VSe2 (P-3m1): calculated and measured properties

Lattice constant a. Calculations give 3.326 Å with r2SCAN+D3(BJ), 3.298 Å with PBE+D3(BJ) and 3.33 Å with rev-vdW-DF2. In the lab it is 3.355 Å (CdI2 type) and 3.353 Å (CdI2 type).

Lattice constant c. Calculations give 5.978 Å with PBE+D3(BJ), 6.142 Å with rev-vdW-DF2 and 6.172 Å with r2SCAN+D3(BJ). In the lab it is 6.101 Å (1T polytype, 300 K, powder X-ray diffraction).

Bulk modulus. Calculations give 53 GPa with DFT (LDA). Measurements give 46.5 GPa (1T trigonal, 300 K, high-pressure powder x-ray diffraction).